Simulation summary

WC gives SrHfPt (space group P4/nmm) a volume of 26 Å³/atom.
rigid-ion Morse (force field) predicts that gahnite (ZnAl2O4) (-2.25% [111] uniaxial strain) has a volume of 9 Å³/atom. Experiment gives unstrained ZnAl2O4 (Fd-3m) a volume of 9.46 Å³/atom (diffraction).
PET-OMat-S (machine-learned potential) gives Cs2AuCdI (space group P4/nmm) a volume of 49 Å³/atom.
PET-OMat-S (machine-learned potential) predicts that Sc4Zr2Pd5Pt (space group C2/m) has a volume of 19 Å³/atom.
DFT (r2SCAN) predicts that Au2CuAgIn8 (space group I4/mmm) has a volume of 23 Å³/atom.
r²SCAN+SOC gives Ti3NbC2N2 (space group Cmmm) a volume of 10 Å³/atom.
HSEsol predicts that Ca2RhPdZn (space group Cm) has a volume of 20 Å³/atom.
DFT (r2SCAN) gives W2MoSi (space group P42/mmc) a volume of 15 Å³/atom.
MS2 predicts that MgZrPdCu (space group F-43m) has a volume of 17 Å³/atom.
B3LYP predicts that Zn3Si2GeP6 (space group C2) has a volume of 20 Å³/atom.
AM05 gives MgZnO2 (space group P-6m2) a volume of 11 Å³/atom.
DFT (r2SCAN) gives Y3HfO (space group Pm-3m) a volume of 22 Å³/atom.
MEAM (force field) predicts that Fe2CoNi (space group F222) has a volume of 11 Å³/atom.
DFT (r2SCAN) gives Zn2PtAg (space group P4/mmm) a volume of 15 Å³/atom.
rVV10 predicts that HfSnTe4 (space group P3m1) has a volume of 33 Å³/atom.
DFT-PBEsol gives SrGa4O7 (space group C2/c) a volume of 14 Å³/atom. As measured, it has a volume of 14.11 Å³/atom (diffraction).